First-principles data

Pb2ZrSnO6 (space group Amm2) by GGA-PBE → formation energy -1.9 eV per atom
LaRu2As2 (space group I4/mmm) by WC+SOC → calculated band gap 0.0 eV [measured: band gap = 0 eV (a metal, no gap)]